Simulation summary

crystal; symmetry; case; theory; remark; result; measured
MgO₁₀Sn₄Zn; Amm2; Sb atom occupying a Sn lattice site (site 1 of 2), 1 out of 12; DFT (PBE); -; "a-axis length 10.41 Å; unit-cell parameter b 4.001 Å; cell parameter along the c axis 10.50 Å; ⟨dNN⟩ (dopant site, 6-fold coordination) 2.059 Å; volume change per atom 0.845 %"; -
W3MoGe3Si5; Cm; Zn substituting for Ge (next to 1 Ge, 4 Si and 5 W), 16.7% Zn; DFT (PBE); -; "a-axis length 8.062 Å; unit-cell parameter b 4.612 Å; cell parameter along the c axis 9.233 Å; ⟨dNN⟩ (dopant site, 10-fold coordination) 2.680 Å; volume change per atom -0.043 %"; -
C₃Ta₂V; I4/mmm; Nb atom occupying a Ta lattice site, 10% Nb doping; DFT (PBE); doubtful: the cells may differ in a second way, such as a distortion that only some of them made, so their differences needn't come from the stated change; "a-axis length 3.111 Å; cell parameter along the c axis 13.22 Å; ⟨dNN⟩ (dopant site, 6-fold coordination) 2.217 Å; volume change per atom 0.099 %"; -
GeO₆Sc₂Zn; R3; F atom occupying an O lattice site (4-fold site), 16.7% F doping; DFT (PBE); -; "a-axis length 5.315 Å; ⟨dNN⟩ (dopant site, 4-fold coordination) 2.311 Å"; -
In3Ga3As5Sb; P3m1; -; DFT (r2SCAN); -; "a-axis length 4.217 Å; cell parameter along the c axis 20.80 Å"; -
AgIn; P-6m2; Au atom occupying an Ag lattice site, 1 out of 18; DFT (PBE); -; "a-axis length 3.275 Å; cell parameter along the c axis 4.626 Å; ⟨dNN⟩ (dopant site, 12-fold coordination) 3.146 Å; volume change per atom 0.754 %"; -
ordered GaP₀.₂As₀.₈; Cm; -; DFT (PBEsol); -; "a-axis length 6.879 Å; unit-cell parameter b 3.971 Å; cell parameter along the c axis 16.37 Å"; -
S₃W; Pm-3m; Nb atom occupying a W lattice site, 1 out of 8; DFT (r2SCAN); -; "a-axis length 4.674 Å; ⟨dNN⟩ (dopant site, 6-fold coordination) 2.375 Å; volume change per atom 1.045 %"; -
GaInO₃; P6₃/mmc; -; DFT (PBE); -; "a-axis length 3.365 Å; cell parameter along the c axis 12.21 Å"; a = 3.31, c = 12.039 Å (database record of J. Inorg. Nucl. Chem. 30)
Mo₃Te₈Zr; Pm; Br atom occupying a Te lattice site (site 3 of 8), 1 out of 16; r2SCAN+D3(BJ); -; "a-axis length 6.308 Å; unit-cell parameter b 3.605 Å; cell parameter along the c axis 14.29 Å; ⟨dNN⟩ (dopant site, 3-fold coordination) 2.810 Å; volume change per atom 3.162 %"; -
sudovikovite (PtSe₂); -; with +1.5% equibiaxial strain applied parallel to (0001); rev-vdW-DF2; -; "a-axis length 3.830 Å; cell parameter along the c axis 4.896 Å"; unstrained PtSe2 (Cd(OH)2 type, P-3m1): a = 3.728, c = 5.081 Å (293 K, X-ray powder diffraction)
GeBiSbTe4; P2/m; -; rev-vdW-DF2; -; "a-axis length 7.499 Å; unit-cell parameter b 4.324 Å; cell parameter along the c axis 13.98 Å; ρ_calc 6.804 g/cm^3; average nearest-neighbor distance 3.016 Å; conventional unit cell angle β 100.2 °"; -
HfReSi; P-62m; -; DFT (r2SCAN); -; "a-axis length 6.932 Å; cell parameter along the c axis 3.380 Å; ρ_calc 13.91 g/cm^3; average nearest-neighbor distance 2.573 Å; minimum distance between any two atoms 2.451 Å"; a = 6.924, c = 3.389 Å (X-ray powder diffraction)
MoPt₂; Immm; -; DFT (PBEsol); -; "a-axis length 2.743 Å; unit-cell parameter b 3.935 Å; cell parameter along the c axis 8.261 Å; ρ_calc 18.11 g/cm^3; average nearest-neighbor distance 2.714 Å; minimum distance between any two atoms 2.700 Å"; a = 2.765, b = 3.938, c = 8.296 Å (diffraction, on the paper's own axes)
minium (O₄Pb₃); -; -; DFT (PBEsol); -; "a-axis length 8.824 Å; cell parameter along the c axis 6.659 Å"; a = 8.8, c = 6.56 Å (minium)
HfZr3C4; P4/mmm; W substituting for Zr (site 2 of 2), 1 in 12; DFT (PBEsol); -; "a-axis length 3.273 Å; cell parameter along the c axis 9.263 Å; ⟨dNN⟩ (dopant site, 6-fold coordination) 2.233 Å; volume change per atom -1.643 %"; -
MgO₆Sn₅; Pmm2; -; PBE+D3(BJ); -; "a-axis length 3.811 Å; unit-cell parameter b 11.61 Å; cell parameter along the c axis 4.721 Å; ρ_calc 5.673 g/cm^3; average nearest-neighbor distance 2.149 Å; mean interlayer d-spacing 4.721 Å"; -
Ge₆NbTa₂; C222; -; DFT (PBEsol); -; "a-axis length 4.937 Å; unit-cell parameter b 8.551 Å; cell parameter along the c axis 6.753 Å"; -
MoN₂Ta; P-3m1; Sn atom occupying a Mo lattice site, 1 out of 9; DFT (PBEsol); -; "a-axis length 2.889 Å; cell parameter along the c axis 5.766 Å; ⟨dNN⟩ (dopant site, 6-fold coordination) 2.285 Å; volume change per atom 2.028 %"; -
BiSbSe₃; R3m; Sn atom occupying a Sb lattice site, 1 out of 7; PBE+D3(BJ); -; "a-axis length 4.080 Å; cell parameter along the c axis 28.37 Å; ⟨dNN⟩ (dopant site, 6-fold coordination) 2.911 Å; volume change per atom -0.333 %"; -
PtS₂Se₂Sn; -; free-standing 2D crystal; DFT (PBEsol); -; "a-axis length 3.665 Å; unit-cell parameter b 6.321 Å; average nearest-neighbor distance 2.463 Å; vertical height h between the lowest and highest atoms 3.105 Å; mean Se–neighbor distance (3 nearest neighbors) 2.623 Å"; -
ordered Sn₀.₅Ge₀.₅; P6₃mc; -; DFT (LDA); -; "a-axis length 4.261 Å; cell parameter along the c axis 7.014 Å; ρ_calc 5.760 g/cm^3; average nearest-neighbor distance 2.613 Å; shortest distance between non-H atoms 2.613 Å"; -
Nb₂SSe₇W₂; Pm; Br atom occupying a Se lattice site (site 7 of 7), 1 out of 14; PBE+D3(BJ); -; "a-axis length 5.766 Å; unit-cell parameter b 3.330 Å; cell parameter along the c axis 12.68 Å; ⟨dNN⟩ (dopant site, 3-fold coordination) 2.660 Å; volume change per atom 0.474 %"; -
PdPtSi₂; Pmc2₁; Bi atom occupying a Si lattice site (next to 4 Pd, 2 Pt and 2 Si), 1 out of 16; DFT (LDA); -; "a-axis length 3.559 Å; unit-cell parameter b 5.997 Å; cell parameter along the c axis 5.588 Å; ⟨dNN⟩ (dopant site, 8-fold coordination) 2.766 Å; volume change per atom 3.171 %"; -
YOCl; P4/nmm; -; DFT (LDA); -; "a-axis length 3.828 Å; cell parameter along the c axis 6.484 Å"; a = 3.903, c = 6.597 Å (diffraction)
Co₃NiSi₈; Cmmm; -; DFT (PBEsol); -; "a-axis length 7.528 Å; unit-cell parameter b 10.65 Å; cell parameter along the c axis 3.762 Å"; -
GaSe; -; Te atom occupying a Se lattice site in a sheet, 1 out of 18; DFT (r2SCAN); -; "a-axis length 3.786 Å; vertical height h between the lowest and highest atoms 5.008 Å; ⟨dNN⟩ (dopant site, 3-fold coordination) 2.635 Å; relative change in area per atom 0.923 %"; -
Zr3GeO8; I-42m; V substituting for Zr (8-fold site), 1 in 6; DFT (PBEsol); -; "a-axis length 4.980 Å; cell parameter along the c axis 10.19 Å; ⟨dNN⟩ (dopant site, 8-fold coordination) 2.108 Å; volume change per atom -3.169 %"; -
Ga3AsSb2; Pm; Sn substituting for Ga (site 3 of 6), 1 in 12; DFT (PBEsol); -; "a-axis length 7.392 Å; unit-cell parameter b 4.274 Å; cell parameter along the c axis 10.41 Å; ⟨dNN⟩ (dopant site, 4-fold coordination) 2.790 Å; volume change per atom 2.824 %"; -
AlCoNi; F-43m; -; DFT (PBE); -; "a-axis length 5.488 Å; ρ_calc 5.812 g/cm^3; average nearest-neighbor distance 2.376 Å; minimum distance between any two atoms 2.376 Å"; -
kesterite-type Cu₂S₄SnZn; -; Sb atom occupying a Sn lattice site, 1 out of 4; DFT (PBEsol); -; "a-axis length 5.393 Å; cell parameter along the c axis 10.77 Å; ⟨dNN⟩ (dopant site, 4-fold coordination) 2.542 Å; volume change per atom 0.699 %"; -
FePdSi₄; R-3m; Ag atom occupying a Pd lattice site, 1 out of 4; DFT (r2SCAN); -; "a-axis length 3.765 Å; cell parameter along the c axis 21.04 Å; ⟨dNN⟩ (dopant site, 8-fold coordination) 2.609 Å; volume change per atom 1.323 %"; -